{"formula": "weissbergite (thallium antimony sulfide)", "lab value": "volume = 26.66 Å³/atom (diffraction)", "xc": "r2SCAN+D4", "volume per atom [Å³/atom]": 27.5}
{"formula": "BaFe2Se3", "sg": "Pnma", "lab value": "a = 11.883, b = 5.414, c = 9.141 Å (5 K, diffraction, on the paper's own axes)", "xc": "vdW-DF3-opt2", "unit cell dimension a [Å]": 11.531, "b-axis lattice constant [Å]": 5.353, "unit-cell parameter c [Å]": 8.992}
{"formula": "half-Heusler lithium zinc phosphide", "lab value": "volume = 16.08 Å³/atom (diffraction)", "xc": "DFT-PBEsol", "volume per atom [Å³/atom]": 15.2}
{"formula": "zinc-blende ZnS", "sg": "F-43m", "lab value": "highest zone-centre phonon = 276.9 cm⁻¹ (inelastic neutron scattering at room temperature)", "xc": "PBE0", "remark": "without LO-TO splitting", "highest phonon wavenumber at q = 0 (without LO–TO splitting) [cm⁻¹]": 272}
{"formula": "rock-salt CoO", "sg": "Fm-3m", "lab value": "zone-centre LO phonon = 520 cm⁻¹ (rock-salt, neutron scattering)", "xc": "RPBE", "remark": "the same as without the splitting, since it is a metal in RPBE", "frequency of the highest optical mode at Γ with LO–TO splitting [cm⁻¹]": 293}
{"formula": "Ni2VGa", "sg": "Fm-3m", "xc": "MS2", "spin contribution to the Ni magnetic moment [Bohr magnetons]": 0.00, "spin contribution to the V magnetic moment [Bohr magnetons]": 0.00}
{"formula": "cubic Laves phase LuAl2", "sg": "Fd-3m", "xc": "BEEF-vdW, with its ensemble's spread", "ΔHf [eV per atom]": -0.48}
{"formula": "PtTe", "sg": "R-3m", "xc": "DFT-r2SCAN", "longitudinal wave velocity vl [km/s]": 2.77, "vT [km/s]": 1.47, "ΘD [K]": 164}